wurtzite BN, -2.4% uniaxial strain along [1-100]; GFN1-xTB (tight binding); volume 5.8 Å³ per atom [measured: unstrained BN (F-43m): volume 5.91 Å³/atom (diffraction)]
SrPbY<sub>4</sub>O<sub>8</sub> (space group Amm2); DFT (PBE); density 6.007 g/cm³; mean distance to the nearest neighbour 2.287 Å; lattice constant a 11.27 Å; lattice constant b 3.402 Å; lattice constant c 11.22 Å; mean distance from the Y site to its 6 nearest neighbours 2.314 Å
Hg2SeTe (space group P3m1); DFT (PBE); volume 33.9 Å³ per atom
WSnS<sub>4</sub> (space group P3m1); optB88-vdW (remark: doubtful: it includes the strain energy of another functional's geometry); energy of formation -0.51 eV per atom
Ni<sub>3</sub>B (space group Pnma); r2SCAN meta-GGA; lattice constant a 5.153 Å; lattice constant b 6.556 Å; lattice constant c 4.338 Å; density 8.470 g/cm³; mean distance to the nearest neighbour 2.009 Å; shortest distance from B to its first shell of neighbours 2.009 Å [measured: a = 5.222, b = 6.617, c = 4.392 Å (293 K, diffraction, on the paper's own axes), density 8.17 g/cm³ (298 K)]
RuCoAl2 (space group P4/mmm), at 9 GPa; DFT (PBEsol); computed band gap 0.00 eV
BaHgBi (space group P63/mmc), at 1 GPa; WC (remark: doubtful: it relaxed to a cell whose proportions differ from the given one's by over 8%); volume 30.7 Å³ per atom
MoSb<sub>2</sub> (space group Pnnm), -1.6% biaxial strain in the (001) plane; DFT (PBEsol); density of states within about 0.2 eV of the Fermi level 0.729 states/eV per atom; energy relative to the unstrained cell 9.102 meV/atom; mean in-plane stress, positive in tension -4.059 GPa
Hf<sub>2</sub>Zr<sub>2</sub>SnS<sub>10</sub> (space group P-3m1); PBE0@PBE; computed smallest direct gap 3.277 eV
Mg<sub>2</sub>Al<sub>2</sub>O<sub>5</sub> (space group P-1); RPBE+D3; computed band gap 3.52 eV
MgTiS<sub>3</sub> (space group P1); HSE06 hybrid DFT; computed smallest direct gap 0.963 eV
InGaAl2O6 (space group R3, no. 146), under biaxial strain of +0.8% in the (0001) plane; DFT (PBE); energy relative to the unstrained cell 1.602 meV/atom; mean in-plane stress, positive in tension 3.455 GPa
ordered Hf<sub>0.5</sub>Ti<sub>0.5</sub>C (space group R-3m); DFT (PBE); volume 11.4 Å³ per atom
h-MgO (space group P6<sub>3</sub>/mmc); HSE06@PBE; computed band gap 5.01 eV [measured: MgO (Fm-3m): band gap 7.8 eV (direct)]
TiBiRu<sub>2</sub>O<sub>6</sub> (space group R3); r2SCAN meta-GGA (remark: doubtful: it includes the strain energy of another functional's geometry); energy of formation -1.55 eV per atom
RuRh<sub>3</sub> (space group P6<sub>3</sub>/mmc); r2SCAN meta-GGA (remark: doubtful: it includes the strain energy of another functional's geometry); energy of formation 0.05 eV per atom
WSe<sub>2</sub>, atomically thin sheet; HSE06@PBE; electron affinity 3.25 eV
monoclinic Ga<sub>2</sub>O<sub>3</sub>, +3% uniaxial strain along [010]; GFN1-xTB (tight binding); volume 11.3 Å³ per atom [measured: unstrained Ga2O3 (C2/m): volume 10.44 Å³/atom (273 K, diffraction)]
LiLaO2 (space group C2/m); DFT (PBEsol); energy of formation -2.80 eV per atom
ordered CdS<sub>0.25</sub>Se<sub>0.75</sub> (space group Cm); DFT (PBE); computed band gap 0.73 eV
ordered Hf<sub>0.25</sub>Ti<sub>0.75</sub>Si (space group Pmmm), +3% biaxial strain in the (010) plane; SevenNet-l3i5 (machine-learned potential); energy relative to the unstrained cell 8.088 meV/atom; mean in-plane stress, positive in tension 2.085 GPa
ordered Al<sub>0.5</sub>Ga<sub>1.5</sub>O<sub>3</sub> (space group Cm); DFT (PBEsol); lattice constant a 12.15 Å; lattice constant b 3.007 Å; lattice constant c 5.777 Å; density 5.386 g/cm³; mean distance to the nearest neighbour 1.858 Å; β of the conventional cell 104.0 °
CuGeO<sub>2</sub> (space group P4/nmm), at 2.5 GPa; DFT (PBE); volume 14.1 Å³ per atom
Sb4Se3Te3, sheet, +1.5% biaxial strain in its plane; LAK (remark: doubtful); electron affinity 4.17 eV